PET-OMAD-S (machine-learned potential) run on Sn2Ge3Se3Te2 in R3m, uniaxially strained by +2.4% along [010], zero transverse strain finished: strain-induced change in total energy = 3.465 meV per atom, stress along the uniaxial loading direction (positive for tension) = 1.825 GPa
DFT-r2SCAN run on zinc phosphide Zn3P2 in Pn-3m finished: formation energy per atom = -0.07 eV atom⁻¹ [experiment: Zn3P2 (P42/nmc): formation enthalpy = -38 kcal/mol (298 K)]
DFT-PBEsol run on FeSi-type OsSi in P213, +1% biaxial strain in the (111) plane finished: cell parameter a = 4.765 Å, density ρ = 13.40 g/cm^3, average nearest-neighbor distance = 2.385 Å, min. Os–1NN distance = 2.370 Å, longest Os–X distance (X = first-shell neighbor) = 2.434 Å, strain perpendicular to the (111) plane = -0.568 % [experiment: unstrained OsSi (FeSi type, P213): density = 13.71 g/cm³; unstrained OsSi (P213): a = 4.729 Å]
HSE06@PBE run on GeBrI, sheet (remark: doubtful) finished: ionization potential = 6.73 eV
DFT (LDA) run on MnPTe3 in C2 finished: magnetic moment = 0.01 μB/atom
DFT-PBEsol run on cubic Y2O3 in Ia-3, +1.2% biaxial strain in the (001) plane finished: strain-induced change in total energy = 2.626 meV per atom, avg. in-plane stress (+ = tension) = 2.525 GPa
PET-OMat-S+D3(BJ) (machine-learned potential) run on potassium scandium tin oxide KScSn2O6 in Amm2, at a pressure of 4 GPa finished: average volume per atom = 13.1 A^3/atom
BLYP run on Co2OS in P-6m2 finished: average volume per atom = 11.0 A^3/atom
DFT-r2SCAN run on Fe2PtPd intermetallic in P4/mmm, -2% isotropic strain within the (100) plane finished: computed energy band gap = 0.00 eV
PET-OMAD-S (machine-learned potential) run on Cu2CdGeTe4 in I-4 (remark: without LO-TO splitting) finished: ω_max(Γ) = 202 cm^-1
rev-vdW-DF2 run on B2NP in P-6m2, at a pressure of 1.5 GPa finished: average volume per atom = 12.5 A^3/atom
SCAN run on yttrium lutetium tantalum oxide YLuTa2O8 in P2, -2.4% isotropic strain within the (010) plane finished: computed minimum direct energy gap = 4.857 eV